{"formula": "Ga4 Sc1 Zr1", "sg": "Immm", "xc": "DFT-r2SCAN", "electric field gradient (EFG) V_zz at scandium nuclei [×10²¹ V/m²]": -2.29, "Sc quadrupolar asymmetry parameter η_Q": 0.62, "Sc quadrupolar coupling constant C_Q (absolute value) [MHz]": 12.2, "highest Sc NQR frequency [MHz]": 2.50, "electric field gradient (EFG) V_zz at zirconium nuclei [×10²¹ V/m²]": -4.20, "Zr quadrupolar asymmetry parameter η_Q": 0.56}
{"formula": "O6 Pb1 Re2", "sg": "R-3m", "xc": "DFT-r2SCAN", "magnetization M [μB/atom]": 0.00}
{"formula": "K2MnSe2", "sg": "Ibam", "xc": "r²SCAN+rVV10", "Mn quadrupolar coupling constant C_Q (absolute value) [MHz]": 10.8, "highest Mn NQR frequency [MHz]": 3.22, "electric field gradient (EFG) V_zz at selenium nuclei [×10²¹ V/m²]": -6.46, "Se quadrupolar asymmetry parameter η_Q": 0.41}
{"formula": "Hf3 In1 Pd12", "sg": "P4/mmm", "xc": "DFT-r2SCAN", "DOS at the Fermi level (SOC included) [per eV per atom]": 0.13}
{"formula": "C5H7N3O3", "sg": "P2_1/c", "xc": "r²SCAN+rVV10", "mean atomic volume [Å^3/atom]": 8.9, "measured": "volume = 9.42 Å³/atom (90 K, diffraction)"}
{"formula": "Cr3 O16 Ru1 Sr8", "sg": "I422", "xc": "r²SCAN+U", "Pugh's ductility index (B/G)": 1.69, "v_l [km/s]": 6.68, "transverse elastic wave velocity v_t [km/s]": 3.84, "mean acoustic wave velocity [km/s]": 4.26, "Debye temperature θ_D [K]": 537, "κ_L,min [W/(m·K)]": 1.4}
{"formula": "B2 Ni3 Sc1", "sg": "Imma", "xc": "DFT-r2SCAN", "average volume of scandium atoms by Bader partitioning [Å^3]": 9.9, "average volume of nickel atoms by Bader partitioning [Å^3]": 11.5, "average volume of boron atoms by Bader partitioning [Å^3]": 8.3}
{"formula": "Ag1 Ca1 La1 Se3", "sg": "Cmcm", "xc": "r²SCAN+rVV10", "electron effective mass along a [m_0]": 0.55, "electron m* (∥ c) [m_0]": 1.5, "electron effective mass along the b axis [m_0]": 2.1}
{"formula": "W1 Zn7", "sg": "Fm-3m", "xc": "DFT-r2SCAN", "DOS at the Fermi level (SOC included) [per eV per atom]": 0.24, "cohesive energy with SOC [eV/atom]": 2.17}
{"formula": "Ca1 Ce2 Rb3 Se6", "sg": "C2/m", "xc": "r²SCAN+rVV10", "E_f [eV/atom]": -1.94}
{"formula": "Np(PO4)F", "sg": "P21/c", "xc": "DFT-HSE06", "calculated bandgap [eV]": 3.65}
{"formula": "F1 O4 Sr1 Tc1", "sg": "C2/m", "xc": "DFT-r2SCAN", "calculated bandgap [eV]": 3.36}
{"formula": "Bi2 O9 Se3", "sg": "P2_1/c", "xc": "DFT-r2SCAN", "pressure coefficient of the band gap dE_g/dP [meV/GPa]": 17.6, "calculated V(dE_g/dV) [eV]": -0.49, "calculated rate of change of the minimum vertical gap with the natural logarithm of volume [eV]": 1.15, "K [GPa]": 27.9}
{"formula": "Cs2 Mo4 O13", "sg": "P-1", "xc": "DFT-r2SCAN", "m_e* at 5° from a [m_0]": 11, "electron effective mass along a direction 18° from [001] [m_0]": 33}
{"formula": "CeZr4S8", "sg": "R-3m", "xc": "DFT-r2SCAN", "mean atomic volume [Å^3/atom]": 23.7}
{"formula": "Sc4CoAu3", "sg": "P4/mmm", "xc": "DFT-r2SCAN", "width of the energy range where the principal components of Re ε differ in sign [eV]": 0.00, "average interband contribution to Im(ε) in the 800–2500 nm range": 19}
{"formula": "Al1 Ga2 Mo12 Si1", "sg": "Pmmm", "xc": "DFT-r2SCAN", "R(450 nm) [%]": 57, "R(550 nm) [%]": 59, "R(633 nm) [%]": 59, "R(650 nm) [%]": 59}
{"formula": "Cd2 Eu5 O1 Sb5", "sg": "Cmcm", "xc": "r²SCAN+rVV10", "shortest Eu–O bond length [Å]": 2.29, "shortest Cd–Sb bond length [Å]": 2.81, "nearest-neighbour spacing d(Sb–Sb) [Å]": 2.86, "shortest Eu–Sb bond length [Å]": 3.19}
{"formula": "Ac3Tc2O10", "sg": "C2/m", "xc": "DFT-r2SCAN", "E_f [eV/atom]": -2.75}
{"formula": "Ba1 Ge1 Pt2 Si1", "sg": "P4/nmm", "xc": "DFT-r2SCAN", "D(E_F) [per eV per atom]": 0.48}
{"formula": "Bi4 Br2 Ru1", "sg": "C2/m", "xc": "r²SCAN+rVV10", "average Bader charge of Ru [e]": -0.58, "average Bader charge of Bi [e]": 0.45, "average Bader charge of Br [e]": -0.61}
{"formula": "Cu1 Rh3 Y2", "sg": "R-3m", "xc": "DFT-r2SCAN", "average interband contribution to Im(ε) in the 800–2500 nm range": 47}
{"formula": "Br9 Cs3 Gd2", "sg": "R-3c", "xc": "r²SCAN+rVV10", "average Bader charge of Cs [e]": 0.87, "average Bader charge of Gd [e]": 1.97, "average Bader charge of Br [e]": -0.73}
{"formula": "4H-ZnSe", "xc": "r²SCAN shifted to the HSE06 gap", "static refractive index n(0)": 2.45, "optical dielectric constant": 6.02, "refractive index at a wavelength of 589 nm": 2.62, "birefringence Δn at long wavelengths": 0.008, "Δn at 589 nm": 0.006, "direct absorption onset at α = 1 μm⁻¹ [eV]": 2.48, "measured": "ZnSe (F-43m): refractive index = 2.4 (at 2500 nm), electronic permittivity = 5.9"}